Simulation summary

crystal & symmetry & system & method & remark & calculated band gap [eV] & lab value \\
\hline
Mo2WPt6Cu3 & Cmmm & - & HSE06 & - & 0.00 & - \\
Bi2LaO4I & P4/mmm, #123 & - & GW (G0W0@r2SCAN) & - & 2.27 & - \\
α-SnO & P4/nmm, #129 & strained +2.4% in shear between [001] and [110] & r2SCAN+D3(BJ) & doubtful: the gap is so narrow that the bands may be crossed or inverted & 0.08 & unstrained SnO (P4/nmm): band gap 0.7 eV \\
NiPt2Fe3Mn2 & Pmm2, #25 & pressurized to 6 GPa & PBEsol+DMFT & not the ground state & 0.00 & - \\
Mn2Ag5Sb & I4/mmm, #139 & at the lattice parameters of Pd5Mn2Sb & PBEsol & - & 0.00 & - \\
LuLiF4 & I41/a, #88 & - & LDA & - & 7.07 & band gap 10.4 eV (scheelite, single crystal) \\
NbMn2CuO6 & R3, #146 & - & HSE06 & - & 1.75 & - \\
Ge2Si & I4/mmm & - & HSE06 & - & 0.00 & - \\
ReRb2CsO4 & I-4, #82 & uniaxial strain ∥ [110]: -3.6% & r2SCANh & - & 3.06 & - \\
Nb12WO33 & C2 & - & RS-DDH & - & 3.74 & - \\
WNbTe5 & P21/m, #11 & - & r2SCAN+rVV10 & - & 0.00 & - \\
orthorhombic Cu3Ge & - & uniaxial strain ∥ [100]: -1% & PBEsol & - & 0.00 & - \\
In4Rh6NbTi & Fmmm, #69 & - & r2SCAN & - & 0.00 & - \\
AlAu3Pd3Ni & Ama2, #40 & - & PBEsol & - & 0.00 & - \\
C4H10N2O4 & P212121, #19 & - & HSE06+D3 & - & 6.62 & optical gap 5.1 eV (single crystal, UV-vis absorbance and diffuse reflectance edge) \\
DyAuPd4 & F-43m & - & rev-vdW-DF2+U+SOC & - & 0.00 & - \\